First-principles data

NbNiSi3 [Cmmm], +1.6% uniaxial deformation along [001] by r²SCAN+rVV10 -> average volume per atom 14 A^3/atom
CaHfPb2O6 [P4mm] by GGA-PBEsol -> electron band mass 0.28 m_e
Fe2Co3Ge [P-3m1] by MACE-MPA-0 (machine-learned potential) (remark: without LO-TO splitting) -> top zone-centre optical mode 255 1/cm
CdHg2S3 [Cc] by r²SCAN -> formation enthalpy -0.4 eV/atom
ZrSiSe4 [I4_1/amd] by SevenNet-0 (machine-learned potential) -> average volume per atom 26 A^3/atom
alpha-N [Pa-3], at 1.5 GPa by HSE12 (remark: doubtful: the result may owe much to the strain of another method's geometry) -> computed Eg 9.8 eV; vs observed: N2 (Pa-3): optical gap = 8.5 eV (film, 6 K, VUV absorption)
Ag8Ge [I4/mmm] by PET-MAD-S 1.6 (machine-learned potential) -> average volume per atom 17 A^3/atom
Au3Cu2 [R-3m] by EAM (force field) -> average volume per atom 15 A^3/atom
K2InGaTe4 [I-4], ordered I-4 structure with 33% unlike-atom pairs by PET-MAD-S 1.6 (machine-learned potential) (remark: doubtful: the cells may differ in a second way, such as a distortion that only some of them made, so their differences needn't come from the stated change) -> E_rel (reference: I-4 ordering, 100% unlike pairs) -1.771 meV atom⁻¹
Ga2GeN [P6_3/mmc] by BEEF-vdW -> mean density of states in a window of roughly ±0.2 eV centred on EF 0.360 states/eV per atom
RbNa2Bi [Cmcm] by HSE -> computed Eg 0.0 eV
Sr2OsBiO6 [R-3], on the lattice of Ba2OsBiO6 by r²SCAN -> c44 39.60 GPa, maximum atom-resolved spin moment 2.172 μB, Poisson's ratio (Hill) 0.329, speed of sound (longitudinal, polycrystalline) 4.677 km s⁻¹, polycrystalline transverse sound velocity 2.362 km s⁻¹, Debye temperature from elastic wave velocities 316.6 K